Experimentally, unstrained Cu2S4SnZn (I-4) has a volume of 20.02 Å³/atom (293 K, diffraction). With DFT (PBEsol), we obtain for primitive-mixed CuAu Cu₂S₄SnZn (biaxial ε∥ = -3.6%, (001) plane) an atomic volume of 19 A^3/atom.
Calculations on AgZnSn in F-43m with PET-OMAD-S (machine-learned potential) yield a modulus of rigidity (Hill average) of 10.78 GPa, an E_VRH of 30.81 GPa, an elastic stiffness coefficient c11 of 79.45 GPa, an elastic stiffness coefficient c12 of 68.47 GPa, an elastic stiffness coefficient c44 of 16.89 GPa and a Voigt-Reuss-Hill Poisson ratio ν_VRH of 0.429.
With SCAN, we obtain for Cu₂ILa₂ in P6̄m2 an average DOS within approximately ±0.2 eV of the Fermi level of 0.634 states/eV per atom.
With r2SCAN meta-GGA, we obtain for ordered Ta₁.₇₅Nb₀.₂₅Mo in I4/mmm a heat of formation of -0.1 eV atom⁻¹.
With mBEEF, we obtain for MgMoZr₂ in P4/mmm a heat of formation of 0.0 eV atom⁻¹.
With vdW-DF-cx, we obtain for BiIn₄Sb₃ in I4mm (at a pressure of 2 GPa) an atomic volume of 27 A^3/atom.
Calculations on Sc2Co3Ga in R-3m (-0.5% uniaxial strain along [1-100]) with PET-OMat-S (machine-learned potential) yield an atomic volume of 14 A^3/atom.
With DFT (PBEsol), we obtain for CuPdZn in I4mm an average DOS within approximately ±0.2 eV of the Fermi level of 0.336 states/eV per atom, an average band velocity magnitude at EF of 7.325 10⁵ m/s, a modulus of rigidity (Hill average) of 43.26 GPa, an E_VRH of 119.2 GPa, an elastic stiffness coefficient c11 of 183.0 GPa and an elastic stiffness coefficient c12 of 150.5 GPa.
Calculations on ordered GaP₀.₅Sb₀.₅ in P3m1 (+1% strain applied along the [11̄00] axis) with PET-OMat-S (machine-learned potential) yield a strain energy of 0.660 meV/atom and a σ (uniaxial, tension positive) of 0.818 GPa.
Calculations on BNbO₄ in I4̄ with DFT (PBEsol) yield a low-frequency dielectric constant of 5.
Calculations on Cu2NiSiO4 in P2/m with PBEsol+U (remark: doubtful) yield a direction-averaged hole mass mh (harmonic mean) of 1.997 mₑ.
Calculations on AlVO4 in P2/c with DFT (PBEsol) (remark: doubtful) yield a direction-averaged hole mass mh (harmonic mean) of 0.981 mₑ.
In experiments on unstrained LiTaO3 (R3c), the density is 7.35 g/cm³ (powder, 293 K). In experiments on unstrained LiTaO3 (ferroelectric rhombohedral R3c), a = 5.154, c = 13.776 Å (300 K, hexagonal setting, neutron powder diffraction). With r2SCAN meta-GGA, we obtain for ferroelectric LiTaO3 in R3c (-3% uniaxial strain along [0001]) a lattice constant a of 5.183 Å, a cell parameter along the c axis of 13.39 Å, a ρ of 7.546 g/cm³, an average nearest-neighbor distance ⟨dNN⟩ of 1.938 Å, a shortest center-to-vertex distance in the Ta coordination polyhedron of 1.913 Å and a maximum first-shell Ta–neighbour separation r_max of 2.053 Å.
Calculations on AlAu₂Y₂ in Cmmm with r2SCAN meta-GGA yield a heat of formation of -0.8 eV atom⁻¹.
Calculations on Cu₄MgTi in Cmmm with DFT (PBEsol) (remark: without LO-TO splitting) yield a highest phonon wavenumber at q = 0 (without LO–TO splitting) of 318 cm⁻¹.
With DFT (PBEsol), we obtain for BaAuGa2Si in I4mm an atomic volume of 21 A^3/atom.